Relaxed structures from a DFT study of Pd on Ba's site in BaTiO3 (R3m)

They can include metastable forms and reference structures, such as a clean host or a free molecule. Learned potentials proposed many of the starting structures, and made any amorphous part.

A periodic cell (Ba25O78PdTi26, charge +2), relaxed in r2SCAN:
130
Lattice="-2.8399 11.4772 -4.6628 -8.5196 -1.6396 -9.3255 -5.6797 6.5584 9.3255" pbc="T T T"
O -9.929 4.114 -11.563
O -9.91 9.005 -11.536
Ti -11.335 9.821 -10.657
Ba -8.517 8.188 -9.308
O -8.551 3.165 -9.222
O -9.955 5.733 -9.211
O -11.343 8.16 -9.22
O -12.813 10.684 -9.221
O -9.896 10.671 -9.226
O -7.09 10.668 -9.231
O -14.198 13.099 -9.231
Ti -8.377 1.596 -8.202
Ti -11.351 6.564 -8.244
Ti -8.563 11.478 -8.227
Ba -8.521 4.901 -6.995
Ba -11.358 9.849 -7.001
Ba -5.72 9.807 -6.979
O -8.489 -0.015 -6.875
O -9.991 2.419 -6.942
O -7.089 2.464 -6.891
O -11.366 4.876 -6.876
O -5.671 4.888 -6.88
O -12.816 7.406 -6.897
O -9.926 7.388 -6.881
O -7.136 7.387 -6.886
O -8.529 9.808 -6.888
O -12.771 12.323 -6.893
O -9.966 12.318 -6.901
Ti -11.336 3.24 -5.924
Ti -5.656 3.285 -5.899
Ti -8.536 8.186 -5.902
Ti -11.407 13.133 -5.895
Ba -5.707 6.535 -4.659
Ba -11.34 6.572 -4.657
O -5.284 11.419 -4.72
Ba -14.192 11.498 -4.653
Ba -8.521 1.633 -4.646
O -5.67 1.611 -4.551
O -9.915 4.1 -4.577
O -7.136 4.109 -4.553
O -4.239 4.113 -4.556
O -12.761 9.039 -4.582
O -9.964 9.03 -4.551
O -7.03 9.099 -4.558
O -11.351 11.448 -4.566
Ba -8.558 11.463 -4.646
O -12.787 13.945 -4.569
O -9.866 13.953 -4.561
O -8.524 6.54 -4.546
O -4.275 8.902 -4.491
O -15.584 13.919 -4.542
Ti -8.544 4.894 -3.584
Ti -2.828 4.918 -3.568
Ti -11.372 9.845 -3.58
Ti -14.276 14.804 -3.594
Ti -5.587 9.734 -3.527
Ba -11.403 3.31 -2.269
Ba -5.731 3.294 -2.317
Ba -14.184 8.244 -2.326
Ba -8.515 8.203 -2.334
Ba -2.81 8.2 -2.299
O -7.089 10.726 -2.281
Ba -11.38 13.119 -2.331
Ba -5.616 13.079 -2.349
O -4.235 0.831 -2.207
O -8.536 3.27 -2.229
O -2.84 3.272 -2.22
O -10.075 5.735 -2.241
O -7.086 5.77 -2.211
O -4.295 5.764 -2.238
O -11.405 8.13 -2.231
O -5.685 8.202 -2.23
O -4.228 10.645 -2.211
O -12.799 10.665 -2.232
O -9.898 10.671 -2.232
O -14.192 13.071 -2.21
O -8.506 13.107 -2.238
O -12.727 15.595 -2.212
O -13.051 5.739 -1.942
Ti -8.488 11.496 -1.271
Ti -3.003 1.734 -1.175
Ti -5.674 6.535 -1.235
Ti -14.199 11.493 -1.249
Ti -11.316 6.608 -1.119
O -1.154 2.152 -0.06
Ba -8.532 4.915 0.013
Ba -2.834 4.953 0.026
Ba -5.657 9.85 0.006
Ba -11.33 9.873 0.001
Ba -8.519 14.733 0.018
O -4.162 2.415 0.103
O -11.321 4.899 0.121
O -5.648 4.886 0.089
O -9.919 7.376 0.071
O -7.117 7.393 0.116
O -4.231 7.385 0.101
O -8.498 9.804 0.091
O -12.755 12.291 0.111
O -9.953 12.322 0.112
O -7.076 12.319 0.098
O -11.353 14.72 0.092
O -12.674 7.449 0.165
Ti -8.465 8.231 1.099
Ti -11.36 13.119 1.08
Ti -5.66 13.127 1.061
Ti -5.772 3.336 1.187
Ba -5.665 6.567 2.331
Ba -8.515 11.503 2.334
O -7.074 4.095 2.396
O -4.24 4.106 2.438
Ba -11.345 6.542 2.358
O -8.503 6.525 2.441
O -9.964 9.031 2.434
O -7.092 9.032 2.425
O -5.702 11.471 2.44
O -9.908 14.016 2.441
O -7.181 14.069 2.436
O -8.657 16.632 2.726
Ti -5.663 9.864 3.41
Ti -8.581 4.949 3.458
Ti -8.544 14.731 3.538
Ba -8.54 8.213 4.652
O -8.514 13.107 4.742
O -7.053 5.728 4.771
O -4.27 5.744 4.842
O -5.66 8.176 4.763
O -7.137 10.675 4.768
Ti -5.673 6.564 5.689
O -7.139 7.405 7.005
Pd -6.182 6.853 8.549

A periodic cell (Ba25O78PdTi26, charge -2), relaxed in r2SCAN with forces of up to 0.12 eV/Å left:
130
Lattice="-2.8399 11.4772 -4.6628 -8.5196 -1.6396 -9.3255 -5.6797 6.5584 9.3255" pbc="T T T"
O -9.919 4.102 -11.561
O -9.911 9.003 -11.544
Ti -11.36 9.831 -10.665
O -11.358 8.16 -9.252
Ba -8.514 8.192 -9.32
O -8.52 3.241 -9.236
O -9.962 5.744 -9.231
O -12.814 10.676 -9.249
O -9.903 10.677 -9.242
O -7.116 10.673 -9.231
O -14.204 13.096 -9.231
Pd -8.347 -1.528 -9.008
Ti -8.517 1.545 -8.268
Ti -11.357 6.56 -8.252
Ti -8.513 11.476 -8.242
Ba -8.519 4.896 -6.999
Ba -11.356 9.837 -7.014
Ba -5.659 9.847 -6.985
O -8.514 0.03 -6.877
O -9.977 2.466 -6.897
O -7.058 2.472 -6.896
O -11.36 4.891 -6.9
O -5.679 4.896 -6.895
O -12.795 7.395 -6.906
O -9.911 7.393 -6.904
O -7.119 7.39 -6.897
O -8.518 9.814 -6.903
O -12.756 12.309 -6.906
O -9.966 12.311 -6.897
Ti -11.361 3.271 -5.911
Ti -5.679 3.271 -5.909
Ti -8.503 8.201 -5.906
Ti -11.374 13.124 -5.899
Ba -8.518 1.644 -4.652
Ba -11.354 6.557 -4.666
Ba -5.676 6.558 -4.659
Ba -14.199 11.483 -4.663
Ba -8.518 11.476 -4.664
O -5.675 1.618 -4.568
O -9.916 4.113 -4.569
O -7.121 4.109 -4.563
O -4.233 4.108 -4.563
O -8.517 6.533 -4.569
O -12.754 9.028 -4.572
O -9.96 9.031 -4.572
O -7.076 9.03 -4.573
O -4.295 8.989 -4.597
O -11.363 11.449 -4.569
O -5.723 11.456 -4.593
O -15.594 13.912 -4.599
O -12.809 13.95 -4.579
O -9.927 13.951 -4.565
Ti -8.526 4.92 -3.571
Ti -2.834 4.909 -3.57
Ti -11.363 9.823 -3.573
Ti -5.611 9.873 -3.617
Ti -14.277 14.795 -3.608
Ba -2.84 8.203 -2.353
Ba -5.676 13.108 -2.352
Ba -11.375 3.286 -2.321
Ba -5.662 3.266 -2.321
O -12.746 5.756 -2.295
Ba -14.197 8.173 -2.321
O -11.358 8.174 -2.25
Ba -8.519 8.195 -2.331
Ba -11.383 13.123 -2.338
O -4.233 0.828 -2.238
O -2.834 3.245 -2.234
O -8.52 3.257 -2.235
O -9.959 5.749 -2.248
O -7.076 5.749 -2.234
O -4.281 5.744 -2.229
O -5.672 8.157 -2.231
O -4.275 10.647 -2.232
O -12.801 10.662 -2.239
O -9.922 10.669 -2.236
O -7.133 10.681 -2.231
O -14.21 13.072 -2.235
O -8.531 13.092 -2.234
O -12.751 15.604 -2.236
Ti -2.772 1.597 -1.241
Ti -11.423 6.519 -1.24
Ti -5.676 6.558 -1.247
Ti -14.202 11.458 -1.241
Ti -8.52 11.473 -1.25
Ba -8.525 4.918 -0.001
Ba -2.835 4.909 0.002
Ba -11.364 9.833 -0.001
Ba -5.681 9.835 0.005
Ba -8.521 14.752 0.001
O -4.301 2.478 0.111
O -1.425 2.49 0.068
O -11.309 4.908 0.064
O -5.684 4.893 0.104
O -12.759 7.422 0.065
O -9.897 7.405 0.103
O -7.116 7.396 0.097
O -4.237 7.389 0.096
O -8.516 9.822 0.096
O -12.755 12.309 0.1
O -9.968 12.312 0.101
O -7.082 12.311 0.093
O -11.362 14.734 0.094
Ti -5.681 3.275 1.088
Ti -8.521 8.2 1.083
Ti -11.349 13.12 1.093
Ti -5.683 13.117 1.08
Ba -11.359 6.556 2.318
Ba -5.679 6.561 2.345
Ba -8.516 11.496 2.343
O -7.127 4.116 2.431
O -4.245 4.111 2.429
O -8.517 6.542 2.424
O -9.954 9.036 2.427
O -7.068 9.04 2.43
O -5.675 11.456 2.424
O -9.921 13.952 2.42
O -7.125 13.953 2.422
O -8.52 16.36 2.366
Ti -8.521 4.922 3.414
Ti -5.675 9.832 3.42
Ti -8.519 14.83 3.419
Ba -8.516 8.199 4.666
O -5.675 8.181 4.745
O -7.075 5.755 4.75
O -4.284 5.753 4.751
O -7.113 10.666 4.758
O -8.519 13.071 4.773
Ti -5.677 6.557 5.78
O -7.131 7.395 7.033

A periodic cell (Ba25O78PdTi26, charge -1, atomic moments summing to 1 μB), relaxed in r2SCAN:
130
Lattice="-2.8399 11.4772 -4.6628 -8.5196 -1.6396 -9.3255 -5.6797 6.5584 9.3255" pbc="T T T"
O -9.928 4.108 -11.558
O -9.947 9.02 -11.566
Ti -11.366 9.835 -10.665
Ba -8.525 8.195 -9.328
O -8.528 3.237 -9.223
O -9.967 5.746 -9.227
O -11.362 8.165 -9.242
O -12.82 10.678 -9.236
O -9.911 10.675 -9.237
O -7.125 10.676 -9.229
O -14.212 13.097 -9.227
Ti -8.512 1.569 -8.272
Ti -11.36 6.565 -8.251
Ti -8.533 11.474 -8.25
Ba -8.524 4.901 -6.998
Ba -11.362 9.84 -7.009
Ba -5.675 9.845 -6.988
O -8.519 0 -6.891
O -9.98 2.465 -6.889
O -7.069 2.466 -6.895
O -11.366 4.889 -6.897
O -5.686 4.893 -6.895
O -12.808 7.398 -6.899
O -9.917 7.396 -6.903
O -7.128 7.393 -6.899
O -8.523 9.815 -6.902
O -12.762 12.312 -6.901
O -9.97 12.313 -6.896
Ti -11.36 3.267 -5.915
Ti -5.688 3.272 -5.909
Ti -8.512 8.202 -5.907
Ti -11.378 13.119 -5.903
Ba -8.525 1.638 -4.659
Ba -11.357 6.56 -4.669
Ba -5.689 6.558 -4.663
Ba -14.203 11.485 -4.66
Ba -8.535 11.469 -4.66
O -5.683 1.618 -4.564
O -9.924 4.112 -4.564
O -7.133 4.109 -4.562
O -4.239 4.113 -4.556
O -8.527 6.531 -4.569
O -12.764 9.029 -4.569
O -9.971 9.033 -4.571
O -7.085 9.029 -4.566
O -4.308 8.995 -4.586
O -11.371 11.451 -4.566
O -5.73 11.452 -4.574
O -15.602 13.927 -4.58
O -12.818 13.956 -4.571
O -9.918 13.951 -4.563
Ti -8.535 4.921 -3.573
Ti -2.842 4.928 -3.575
Ti -11.37 9.825 -3.574
Ti -5.636 9.862 -3.609
Ti -14.272 14.795 -3.618
Ba -11.38 3.288 -2.322
Ba -5.686 3.279 -2.328
O -12.735 5.769 -2.29
Ba -14.208 8.19 -2.32
Ba -8.523 8.197 -2.331
Ba -2.846 8.215 -2.349
Ba -11.384 13.122 -2.338
Ba -5.671 13.105 -2.34
O -4.222 0.836 -2.234
O -2.835 3.236 -2.226
O -8.525 3.253 -2.232
O -4.283 5.746 -2.228
O -9.959 5.753 -2.238
O -7.076 5.751 -2.233
O -11.359 8.181 -2.243
O -5.678 8.165 -2.229
O -12.81 10.667 -2.236
O -9.925 10.676 -2.237
O -7.135 10.678 -2.227
O -4.264 10.658 -2.232
O -14.214 13.076 -2.226
O -8.528 13.096 -2.236
O -12.758 15.606 -2.234
Ti -8.523 11.473 -1.251
Ti -2.862 1.647 -1.21
Ti -11.406 6.537 -1.249
Ti -5.68 6.566 -1.249
Ti -14.208 11.474 -1.246
Ba -8.528 4.921 -0.002
Ba -2.835 4.92 0.009
Ba -11.369 9.84 -0.003
Ba -5.686 9.84 0.001
Ba -8.528 14.754 0.006
O -4.278 2.466 0.093
O -1.41 2.469 0.091
O -11.344 4.902 0.069
O -5.681 4.886 0.104
O -12.778 7.415 0.067
O -9.909 7.401 0.105
O -7.122 7.395 0.101
O -4.24 7.389 0.099
O -8.525 9.821 0.1
O -12.762 12.312 0.1
O -9.973 12.316 0.099
O -7.089 12.316 0.1
O -11.369 14.734 0.092
Ti -5.689 3.282 1.094
Ti -8.528 8.2 1.083
Ti -11.359 13.121 1.087
Ti -5.686 13.117 1.079
Ba -11.376 6.549 2.309
Ba -5.683 6.562 2.334
Ba -8.528 11.495 2.341
O -7.126 4.113 2.427
O -4.247 4.107 2.426
O -8.519 6.539 2.432
O -9.961 9.034 2.435
O -7.08 9.04 2.433
O -5.686 11.458 2.429
O -9.923 13.962 2.423
O -7.135 13.963 2.432
O -8.519 16.388 2.424
Ti -8.535 4.92 3.411
Ti -5.687 9.84 3.417
Ti -8.525 14.802 3.427
Ba -8.527 8.203 4.668
O -7.08 5.761 4.768
O -4.294 5.751 4.754
O -5.691 8.177 4.758
O -7.127 10.673 4.763
O -8.527 13.088 4.767
Ti -5.675 6.556 5.742
O -7.093 7.374 7.128
Pd -5.929 6.666 8.829

A periodic cell (Ba25O78PdTi26, charge +1, atomic moments summing to 0.9 μB), relaxed in r2SCAN with forces of up to 0.10 eV/Å left:
130
Lattice="-2.8399 11.4772 -4.6628 -8.5196 -1.6396 -9.3255 -5.6797 6.5584 9.3255" pbc="T T T"
O -9.919 4.135 -11.557
O -9.952 9.03 -11.49
Ti -11.365 9.817 -10.651
O -8.536 3.304 -9.257
Ba -8.527 8.193 -9.272
O -9.967 5.758 -9.222
O -11.376 8.161 -9.22
O -12.813 10.663 -9.23
O -9.908 10.689 -9.214
O -7.118 10.664 -9.219
O -14.197 13.071 -9.23
Ti -8.53 1.492 -8.237
Ti -11.353 6.56 -8.237
Ti -8.51 11.467 -8.24
Ba -8.524 4.906 -6.975
Ba -11.346 9.825 -7
Ba -5.66 9.831 -6.962
O -8.526 0.015 -6.904
O -9.978 2.47 -6.897
O -7.075 2.486 -6.878
O -11.368 4.885 -6.876
O -5.675 4.901 -6.883
O -12.813 7.392 -6.882
O -9.913 7.39 -6.877
O -7.116 7.389 -6.879
O -8.509 9.811 -6.888
O -12.74 12.287 -6.884
O -9.953 12.301 -6.875
Ti -11.343 3.26 -5.917
Ti -5.693 3.265 -5.91
Ti -8.488 8.207 -5.888
Ti -11.317 13.089 -5.888
Ba -8.499 1.623 -4.658
Ba -11.334 6.551 -4.656
O -5.67 1.619 -4.555
O -9.895 4.104 -4.563
O -4.221 4.127 -4.552
Ba -5.685 6.545 -4.636
O -12.764 9.029 -4.563
O -9.97 9.034 -4.551
O -7.083 9.04 -4.558
O -4.328 8.983 -4.561
Ba -14.189 11.449 -4.63
O -11.367 11.457 -4.551
Ba -8.502 11.468 -4.644
O -5.701 11.471 -4.596
O -12.865 13.974 -4.556
O -7.11 4.109 -4.549
O -8.514 6.527 -4.541
O -9.944 13.935 -4.543
O -15.724 14.041 -4.492
Ti -8.479 4.914 -3.568
Ti -11.347 9.839 -3.577
Ti -5.596 9.865 -3.602
Ti -2.837 4.793 -3.49
Ti -14.131 14.64 -3.37
Ba -11.207 3.183 -2.414
Ba -5.663 3.258 -2.302
O -2.834 3.306 -2.255
Ba -14.197 8.167 -2.297
Ba -8.48 8.216 -2.328
Ba -2.854 8.194 -2.302
O -14.215 13.144 -2.27
Ba -11.343 13.091 -2.295
Ba -5.673 13.098 -2.338
O -12.806 15.594 -2.27
O -4.225 0.848 -2.217
O -8.505 3.239 -2.214
O -10.014 5.741 -2.209
O -7.095 5.741 -2.22
O -4.29 5.753 -2.225
O -11.367 8.174 -2.242
O -5.686 8.157 -2.207
O -12.817 10.681 -2.223
O -9.927 10.664 -2.219
O -7.136 10.688 -2.211
O -4.268 10.651 -2.225
O -8.531 13.096 -2.204
O -12.879 5.791 -2.144
Ti -2.771 1.537 -1.208
Ti -5.67 6.554 -1.24
Ti -11.277 6.65 -1.194
Ti -8.512 11.479 -1.24
Ti -14.212 11.341 -1.15
Pd -13.255 4.386 -0.695
Ba -8.513 4.902 0.02
Ba -2.855 4.905 0.026
Ba -5.678 9.829 0.007
Ba -11.359 9.852 0.032
Ba -8.508 14.743 0.036
O -4.305 2.483 0.125
O -1.423 2.51 0.07
O -11.548 4.931 0.082
O -5.705 4.884 0.118
O -9.961 7.346 0.09
O -7.151 7.379 0.12
O -4.249 7.381 0.117
O -12.79 7.473 0.102
O -8.537 9.784 0.115
O -12.762 12.322 0.105
O -9.971 12.315 0.122
O -7.089 12.298 0.125
O -11.376 14.735 0.099
Ti -5.671 3.267 1.099
Ti -8.485 8.214 1.127
Ti -11.37 13.113 1.095
Ti -5.663 13.086 1.081
Ba -5.669 6.549 2.337
Ba -11.382 6.551 2.348
O -8.533 6.513 2.448
O -9.968 9.021 2.43
O -7.094 9.015 2.427
O -5.688 11.448 2.438
Ba -8.525 11.456 2.355
O -9.9 13.99 2.428
O -7.154 4.108 2.455
O -4.257 4.111 2.452
O -7.124 13.998 2.463
O -8.516 16.514 2.572
Ti -5.66 9.845 3.426
Ti -8.49 4.925 3.458
Ti -8.528 14.597 3.546
Ba -8.537 8.188 4.674
O -8.508 13.145 4.739
O -7.077 5.727 4.773
O -4.289 5.757 4.82
O -5.673 8.177 4.757
O -7.123 10.675 4.768
Ti -5.679 6.596 5.734
O -7.167 7.421 7.025

A periodic cell (Ba25O78PdTi26, charge -2), relaxed in r2SCAN with forces of up to 0.11 eV/Å left:
130
Lattice="-2.8399 11.4772 -4.6628 -8.5196 -1.6396 -9.3255 -5.6797 6.5584 9.3255" pbc="T T T"
Pd -11.388 9.879 -13.618
O -9.919 4.098 -11.561
O -9.916 8.999 -11.552
Ti -11.36 9.829 -10.664
O -11.357 8.158 -9.253
Ba -8.516 8.19 -9.323
O -8.519 3.237 -9.236
O -9.962 5.741 -9.231
O -12.815 10.675 -9.249
O -9.904 10.674 -9.248
O -7.117 10.67 -9.232
O -14.205 13.094 -9.232
Ti -8.518 1.541 -8.27
Ti -11.357 6.558 -8.253
Ti -8.513 11.473 -8.245
Ba -8.52 4.893 -7
Ba -11.357 9.834 -7.015
Ba -5.66 9.843 -6.987
O -8.52 0.029 -6.879
O -9.979 2.466 -6.896
O -7.059 2.469 -6.897
O -11.361 4.89 -6.901
O -5.679 4.893 -6.896
O -12.796 7.394 -6.907
O -9.911 7.391 -6.905
O -7.12 7.388 -6.899
O -8.519 9.812 -6.906
O -12.757 12.308 -6.906
O -9.967 12.309 -6.899
Ti -11.362 3.27 -5.911
Ti -5.68 3.268 -5.91
Ti -8.501 8.201 -5.906
Ti -11.374 13.122 -5.901
Ba -8.519 1.642 -4.655
Ba -11.354 6.556 -4.669
Ba -5.677 6.557 -4.66
Ba -14.199 11.481 -4.664
Ba -8.518 11.473 -4.665
O -5.676 1.616 -4.569
O -9.916 4.111 -4.569
O -7.121 4.106 -4.564
O -4.234 4.105 -4.564
O -8.518 6.53 -4.57
O -12.754 9.026 -4.572
O -9.961 9.03 -4.572
O -7.075 9.028 -4.578
O -4.29 8.987 -4.598
O -11.364 11.447 -4.57
O -5.724 11.458 -4.594
O -15.592 13.907 -4.599
O -12.81 13.95 -4.578
O -9.928 13.948 -4.567
Ti -8.524 4.918 -3.573
Ti -2.834 4.906 -3.571
Ti -11.363 9.823 -3.575
Ti -5.606 9.873 -3.611
Ti -14.277 14.793 -3.614
Ba -2.838 8.198 -2.352
Ba -11.376 3.285 -2.323
Ba -5.662 3.264 -2.321
O -12.743 5.756 -2.298
Ba -14.197 8.17 -2.322
Ba -8.517 8.194 -2.333
Ba -11.384 13.121 -2.34
Ba -5.68 13.11 -2.349
O -4.233 0.825 -2.241
O -2.833 3.242 -2.236
O -8.521 3.255 -2.236
O -9.959 5.748 -2.247
O -7.076 5.746 -2.235
O -4.281 5.741 -2.23
O -11.358 8.171 -2.249
O -5.672 8.153 -2.234
O -4.288 10.639 -2.221
O -12.801 10.659 -2.24
O -9.924 10.667 -2.237
O -7.136 10.68 -2.234
O -14.21 13.068 -2.234
O -8.533 13.09 -2.235
O -12.753 15.602 -2.237
Ti -8.522 11.47 -1.251
Ti -2.772 1.593 -1.241
Ti -11.423 6.517 -1.246
Ti -5.676 6.555 -1.248
Ti -14.202 11.456 -1.242
Ba -8.527 4.916 -0.002
Ba -2.836 4.906 0.002
Ba -11.366 9.829 -0.002
Ba -5.684 9.833 0.006
Ba -8.523 14.75 0
O -4.303 2.475 0.109
O -1.43 2.492 0.07
O -11.32 4.904 0.062
O -5.686 4.891 0.103
O -12.767 7.411 0.063
O -9.899 7.402 0.104
O -7.118 7.393 0.096
O -4.237 7.387 0.095
O -8.518 9.82 0.095
O -12.756 12.307 0.099
O -9.969 12.309 0.1
O -7.083 12.31 0.092
O -11.364 14.731 0.093
Ti -5.682 3.273 1.086
Ti -8.522 8.197 1.082
Ti -11.351 13.117 1.092
Ti -5.685 13.114 1.08
Ba -11.365 6.551 2.312
Ba -5.68 6.559 2.343
Ba -8.516 11.495 2.342
O -7.129 4.114 2.429
O -4.246 4.109 2.428
O -8.519 6.54 2.423
O -9.955 9.033 2.426
O -7.069 9.037 2.43
O -5.675 11.453 2.424
O -9.92 13.95 2.419
O -7.125 13.952 2.421
O -8.519 16.359 2.366
Ti -8.523 4.92 3.412
Ti -5.676 9.829 3.42
Ti -8.52 14.828 3.418
O -7.076 5.753 4.749
O -4.284 5.751 4.75
Ba -8.517 8.196 4.664
O -5.676 8.179 4.743
O -7.113 10.663 4.757
O -8.518 13.069 4.772
Ti -5.679 6.554 5.778
O -7.129 7.391 7.033

A periodic cell (Ba11O36PdTi12, charge -2), relaxed in r2SCAN with forces of up to 0.19 eV/Å left:
60
Lattice="-5.6797 6.5584 -4.6628 2.8399 8.198 4.6628 5.6797 6.5584 -4.6628" pbc="T T T"
Ba 0.001 9.864 -6.976
O -2.822 9.833 -6.893
O 2.843 9.828 -6.885
O -1.418 12.32 -6.869
O 1.431 12.32 -6.888
O 0.012 14.796 -6.877
O 1.467 17.254 -6.885
Ti -0.012 13.138 -5.957
O -2.773 6.569 -4.58
Ba -0.002 6.581 -4.641
O 2.803 6.569 -4.563
O -1.391 9.061 -4.552
O 4.266 9.094 -4.57
O 0.009 11.487 -4.566
Ba 2.848 11.505 -4.639
O 1.456 13.979 -4.572
O 4.248 13.978 -4.553
O 2.851 16.399 -4.552
O 1.403 18.874 -4.584
O 1.396 9.066 -4.548
Ti 5.675 9.784 -3.574
Ti -0.012 9.859 -3.554
Ti 2.829 14.793 -3.544
Ba 0.001 3.309 -2.317
Ba -2.841 8.229 -2.32
Ba 2.854 8.211 -2.321
O -2.819 13.105 -2.301
Ba 5.696 13.133 -2.308
Ba 0.006 13.151 -2.317
O -1.366 15.625 -2.302
O -1.393 5.785 -2.215
O 1.399 5.788 -2.22
O 0.007 8.207 -2.219
O -1.428 10.701 -2.238
O 1.451 10.702 -2.226
O 4.239 10.694 -2.225
O 2.851 13.121 -2.226
O 1.417 15.608 -2.242
O 4.297 15.61 -2.218
Ti 0 6.569 -1.214
Ti 2.835 11.499 -1.2
Ti -2.843 11.561 -1.214
Ti -0.06 16.397 -1.21
Ti 5.736 16.39 -1.218
Pd -2.593 14.672 -0.231
Ba 2.835 4.938 0.013
Ba 0.002 9.864 0.019
Ba 5.683 9.873 0.022
O 1.426 2.526 0.073
O 0.007 4.92 0.108
O 1.451 7.426 0.104
O 4.249 7.426 0.076
O 2.843 9.854 0.097
O -1.368 12.29 0.074
O 1.412 12.334 0.098
O 4.305 12.344 0.109
Ti 2.853 8.212 1.144
Ti -0.072 13.183 1.09
Ti 5.744 13.173 1.081
O 1.401 9.062 2.397

A periodic cell (Ba11O36PdTi12, charge -1, atomic moments summing to 1 μB), relaxed in r2SCAN with forces of up to 0.17 eV/Å left:
60
Lattice="-5.6797 6.5584 -4.6628 2.8399 8.198 4.6628 5.6797 6.5584 -4.6628" pbc="T T T"
Ba 0.016 9.839 -6.99
O -1.428 12.332 -6.901
O 1.393 12.352 -6.93
O -0.003 14.792 -6.911
O 1.456 17.25 -6.922
Ti -0.015 13.139 -5.984
Ba 0.012 6.573 -4.665
Ba 2.838 11.508 -4.659
Ba 0.009 16.405 -4.665
O -2.827 6.637 -4.649
O 2.81 6.616 -4.627
O -1.395 9.068 -4.583
O 1.395 9.074 -4.575
O 4.259 9.074 -4.615
O 0 11.483 -4.584
O 1.445 13.981 -4.587
O 4.23 13.974 -4.583
O 2.846 16.409 -4.59
Ti 5.688 9.779 -3.615
Ti 0.006 9.864 -3.594
Ti 2.841 14.778 -3.578
O -2.836 3.366 -2.314
O 2.839 3.362 -2.313
O -1.432 5.773 -2.286
O 1.377 5.792 -2.261
Ba -2.846 8.213 -2.344
Ba 2.858 8.21 -2.337
O -1.447 10.704 -2.25
O 4.223 10.692 -2.256
O -2.843 13.131 -2.283
Ba 0 13.129 -2.328
O 2.838 13.12 -2.252
Ba 5.703 13.116 -2.323
O -1.386 15.622 -2.324
O 1.392 15.635 -2.26
O 4.291 15.621 -2.261
O -0.007 8.19 -2.239
O 1.438 10.696 -2.244
Ti -2.839 11.5 -1.254
Ti 0.042 6.59 -1.222
Ti 2.856 11.487 -1.244
Ti -0.045 16.285 -1.171
Ti 5.758 16.253 -1.152
O 1.415 2.526 0.042
Ba 2.844 4.931 -0.009
Ba 0 9.862 0.01
Pd -2.509 14.236 0.014
O -0.012 4.901 0.076
O 1.414 7.397 0.06
O 4.221 7.422 0.068
O 2.829 9.836 0.08
O 4.283 12.344 0.065
O 7.068 12.327 0.059
O -1.421 12.366 0.052
O 1.396 12.353 0.072
Ti 2.868 8.211 1.121
Ti 5.726 13.038 1.135
Ti 0.063 13.054 1.207
Ba 2.866 11.464 2.339
O 1.386 9.067 2.365

A periodic cell (Ba11O36PdTi12, charge +1, atomic moments summing to 0.9 μB), relaxed in r2SCAN:
60
Lattice="-5.6797 6.5584 -4.6628 2.8399 8.198 4.6628 5.6797 6.5584 -4.6628" pbc="T T T"
Ba -0.054 9.841 -6.933
O 2.814 9.857 -6.896
O -1.397 12.306 -6.853
O 1.434 12.306 -6.895
O 1.454 17.28 -6.885
O 0.028 14.778 -6.848
Ti 0.031 13.112 -5.997
Ti -2.861 8.1 -5.7
O 4.531 8.761 -4.695
Ba -0.027 6.538 -4.642
O -2.8 6.574 -4.556
O 1.53 8.949 -4.591
O -1.378 9.01 -4.585
O 0.042 11.418 -4.571
Ba -2.83 11.498 -4.636
Ba 2.846 11.476 -4.645
O 1.451 13.947 -4.56
O 4.235 13.956 -4.555
Ba -0.023 16.371 -4.622
O 2.847 16.405 -4.584
O -4.138 9.117 -4.492
O -1.462 13.967 -4.478
O 1.415 18.737 -4.53
Ti 5.8 9.798 -3.556
Ti -0.098 9.932 -3.466
Ti 2.82 14.686 -3.546
Ba 2.906 8.169 -2.387
Ba -0.027 3.307 -2.341
O 2.79 3.332 -2.278
O 1.442 5.797 -2.335
Ba -2.837 8.199 -2.275
O -1.403 10.691 -2.318
O 4.196 10.668 -2.285
Ba -0.07 13.14 -2.284
O 2.804 13.129 -2.252
Ba 5.646 13.102 -2.318
O -1.371 5.772 -2.217
O 0.013 8.177 -2.228
O 1.435 10.665 -2.247
O 1.255 15.613 -2.241
O 4.216 15.593 -2.214
Ti 0.002 6.577 -1.262
Ti 2.823 11.443 -1.252
Ti 5.539 16.441 -1.214
Ti -2.965 11.507 -1.011
O 6.058 14.709 -0.068
Ba -0.035 9.85 -0.007
O 0.005 4.83 0.083
O 1.455 7.347 0.062
O 2.869 9.84 0.053
O -1.399 12.273 0.095
O 1.366 12.328 0.095
O 4.321 12.369 0.061
Ti 2.78 8.212 1.047
Ti -0.081 13.086 1.102
Ti 5.664 13.019 1.212
O 1.302 9.098 2.197
O 2.714 6.783 2.684
O 4.034 9.046 2.712
Pd 2.351 8.496 3.92
